DFT (PBEsol) predicts that a (20-21)-oriented surface of 211 MAX phase Nb2AlC has a surface energy of 2.48 J/m2.

DFT (r2SCAN) gives the lead zirconium niobium oxide Pb15Zr16NbO48 (No. 1) (remark: with spin-orbit coupling) an energy above competing phases of 121 meV/atom.

r2SCAN+rVV10 gives the rubidium tantalum tungsten oxide RbTaWO6 (No. 74) a net moment of 0.00 μB/atom.

DFT (r2SCAN) gives hydrogen in an interstitial position (H_i) in AuCu3-type LaPd3 a binding energy of one added H atom of 0.09 eV, a volume that one added H atom takes up of 4.2 Å³ and a change of the cell's net moment with one H atom added of 0.00 μB.

r2SCAN+rVV10 gives a (100)-oriented surface of zirconium arsenide Zr3As (No. 86) a work function of 3.44 eV.

r2SCAN+rVV10 predicts that Sc3Sb2Se (No. 71) has a density of 5.39 g/cm³, an energy above competing phases of 17 meV/atom, a cohesive energy of 4.86 eV/atom and a states at Fermi level of 0.36 per eV per atom.

PBEsol ΔSCF, scaled to measurement gives the barium aluminum selenide BaAl2Se4 (No. 66) an estimated energy of Ce³⁺'s lowest 4f-5d absorption of 3.32 eV.

DFT (r2SCAN) predicts that the magnesium chromium selenide MgCr2Se4 (No. 227) has a density of 4.80 g/cm³, an energy above competing phases of -17 meV/atom and a cohesive energy of 3.72 eV/atom.